double perovskite LiSr2ReO6 [Fm-3m] / r2SCAN / Poisson's ratio (Hill) 0.259 / polycrystalline P-wave velocity 5.391 km/s / polycrystalline shear wave velocity 3.073 km/s / Debye temperature from elastic constants 443.2 K
Cd3ZnSe4 [P-43m] / PBEsol / Poisson's ratio (Hill) 0.354 / polycrystalline P-wave velocity 3.756 km/s / polycrystalline shear wave velocity 1.784 km/s / Debye temperature from elastic constants 200.2 K
B1 indium(III) nitride / WC / Poisson's ratio (Hill) 0.256 / polycrystalline P-wave velocity 6.126 km/s / polycrystalline shear wave velocity 3.506 km/s / Debye temperature from elastic constants 499.3 K; vs experimental value: InN (P63mc): Debye temperature 660 K (calorimetric, fit over narrow temperature range, heat capacity Debye fit)
alpha-elemental tin [Fd-3m] / r2SCAN / Poisson's ratio (Hill) 0.258 / empirically estimated Vickers hardness 3.800 GPa / polycrystalline P-wave velocity 3.718 km/s / polycrystalline shear wave velocity 2.125 km/s / Debye temperature from elastic constants 214.1 K; vs experimental value: Debye temperature 210 K (gray); Sn (I41/amd): Poisson's ratio 0.34 (298 K), longitudinal speed of sound 3.32 km/s (293 K, isotropic solid); Sn (body-centred tetragonal, I41/amd): Knoop hardness 7 kgf/mm², or 0.069 GPa; Sn (β-Sn (white), I41/amd): transverse speed of sound 1650 m/s (293 K)
cubic perovskite GeTiO3 / LDA / Poisson's ratio (Hill) 0.307 / polycrystalline P-wave velocity 8.143 km/s / polycrystalline shear wave velocity 4.296 km/s / Debye temperature from elastic constants 641.7 K
cubic tungstic oxide, fixed ReO3 cell / r2SCAN+SOC / Poisson's ratio (Hill) 0.294 / polycrystalline P-wave velocity 8.232 km/s / polycrystalline shear wave velocity 4.446 km/s / Debye temperature from elastic constants 626.0 K; vs experimental value: unstrained WO3 (phase not stated): Debye temperature 380 K (1 to 55 K, calorimetric, heat capacity)
Pt7Ag [Fm-3m] / PBEsol / Poisson's ratio (Hill) 0.360 / polycrystalline P-wave velocity 4.311 km/s / polycrystalline shear wave velocity 2.017 km/s / Debye temperature from elastic constants 273.2 K
diamond (carbon) / PBE / Poisson's ratio (Hill) 0.073 / empirically estimated Vickers hardness 78.41 GPa / polycrystalline P-wave velocity 17.94 km/s / polycrystalline shear wave velocity 12.18 km/s / Debye temperature from elastic constants 2214 K; vs experimental value: Poisson's ratio 0.07 (diamond, indenter), Vickers hardness 7000 kgf/mm² (diamond), longitudinal speed of sound 18000 m/s (diamond), transverse speed of sound 12.304 km/s (cubic, 0 K), Debye temperature 1860 K (diamond, 3-layer polytype, calorimetric, fitted where Cm = half of 3R)
barium dibromide [Fm-3m], fixed BaCl2 cell / PBE / Poisson's ratio (Hill) 0.389 / polycrystalline P-wave velocity 3.543 km/s / polycrystalline shear wave velocity 1.508 km/s / Debye temperature from elastic constants 157.2 K
CaSrSn2O6 [Fm-3m] / PW91 / Poisson's ratio (Hill) 0.256 / polycrystalline P-wave velocity 6.897 km/s / polycrystalline shear wave velocity 3.949 km/s / Debye temperature from elastic constants 546.3 K
perovskite barium tin oxide, Pmmm prior to relaxation / rigid-ion Morse (force field) / Poisson's ratio (Hill) 0.251 / polycrystalline P-wave velocity 6.207 km/s / polycrystalline shear wave velocity 3.581 km/s / Debye temperature from elastic constants 490.7 K; vs experimental value: Poisson's ratio 0.22 (cubic, ceramic), longitudinal speed of sound 6.373 km/s (polycrystal, 95% dense, ultrasonic pulse-echo), transverse speed of sound 3814 m/s (cubic, ceramic, about 95% dense, ultrasonic pulse-echo), Debye temperature 522 K (cubic, ceramic, from elastic constants, about 95% dense, ultrasonic pulse-echo)
V4CN3 [Pm-3m], at 7.5 GPa / r2SCAN / Poisson's ratio (Hill) 0.257 / polycrystalline P-wave velocity 10.14 km/s / polycrystalline shear wave velocity 5.801 km/s / Debye temperature from elastic constants 940.6 K
palladium diselenide [Pa-3] / rVV10 / Poisson's ratio (Hill) 0.404 / polycrystalline P-wave velocity 3.902 km/s / polycrystalline shear wave velocity 1.568 km/s / Debye temperature from elastic constants 191.0 K
LuIn3 [Pm-3m] / PBE / Poisson's ratio (Hill) 0.307 / polycrystalline P-wave velocity 3.148 km/s / polycrystalline shear wave velocity 1.661 km/s / Debye temperature from elastic constants 190.1 K; vs experimental value: Debye temperature 151 K (AuCu3 type, single crystal, Bloch-Grüneisen fit to resistivity)
Ti3InN4 [Pm-3m] / PBEsol / Poisson's ratio (Hill) 0.268 / polycrystalline P-wave velocity 8.365 km/s / polycrystalline shear wave velocity 4.707 km/s / Debye temperature from elastic constants 718.9 K
Cd3GaN [Pm-3m] / PBEsol / Poisson's ratio (Hill) 0.410 / polycrystalline P-wave velocity 3.542 km/s / polycrystalline shear wave velocity 1.386 km/s / Debye temperature from elastic constants 176.0 K